Formula; Symmetry; Case; Theory; Remark; Result; measured
MgCd₄Zn₃S₈; Pm, #6; -; SOGGA; -; "computed widest gap near the Fermi level 1.297 eV; computed gap between filled and empty levels 1.297 eV"; -
CrSbS₃; Pnma, #62; P substituting for S (next to 2 Cr and 1 Sb), 1-in-24 replacement; HSE06; doubtful: the moment doesn't fit the electron count, so bands are partly filled on this k-mesh; "computed widest gap near the Fermi level 1.391 eV; computed gap between filled and empty levels 0.000 eV; net spin moment of the cell 24 μB; largest spin moment on one atom 3.076 μB"; undoped CrSbS3 (Pnma): band gap = 0.9 eV (resistivity against temperature)